| Formula | Space group | Theory | Remark | net spin moment [μ_B/atom] | observed |
|---|---|---|---|---|---|
| ThZrFe4 | F-43m | r2SCAN | - | 1.23 | - |
| ordered K0.5Na0.5F | Fd-3m | r²SCAN+rVV10 | - | 0.00 | - |
| LiCu3S2 | P1 | r2SCAN | - | 0.00 | - |
| Na2MnS2 | Ibam | PBE | - | 0.00 | - |
| SnB6O4N4 | C2 | r2SCAN | - | 0.00 | - |
| Cs2GaF5 | P4/mmm | HSE06 | - | 0.00 | - |
| LiLaSnP2 | C2/m | r2SCAN | - | 0.00 | - |
| SrNiGe3 | I4mm | r2SCAN | - | 0.00 | - |
| AgH4BO4 | C2 | r²SCAN+rVV10 | - | 0.00 | - |
| γ-CoV2O6 | P-1 | r²SCAN+U | the magnetic order is undecided | 0.33 | saturation moment per atom 0.3556 μB (single crystal, in a saturating field, magnetisation) |
| NaCdCl3 | R-3 | r²SCAN+rVV10 | - | 0.00 | - |
| AgBi2O2I3 | I4/mmm | r²SCAN+rVV10 | - | 0.00 | - |
| Cs3Mg2Cl7 | I4/mmm | PBE | - | 0.00 | - |
| NiCr2O7 | C2 | r²SCAN+U | - | 0.00 | - |
| HfZrPd | P4/nmm | r2SCAN | - | 0.00 | - |
| Sm3PbC | Pm-3m | r2SCAN | 4f moments left out | 0.00 | - |
| Sc2Ti5B8O2 | Immm | r2SCAN | - | 0.00 | - |
| RbNi2P | Pmmn | PBE | - | 0.00 | - |
| Pd5Ag2CdSn2 | R-3m | r2SCAN | - | 0.00 | - |
| ScVO3 | P63mc | r²SCAN+U+rVV10 | the magnetic order is undecided | 0.40 | - |
| NbFe6Al6 | Immm | r2SCAN | - | 0.94 | - |
| Na3As | P63/mmc | r²SCAN+rVV10 | - | 0.00 | - |
| Mg4CdPb | Amm2 | r2SCAN | - | 0.00 | - |
| spinel CdAl2O4 | Fd-3m | PBE | - | 0.00 | - |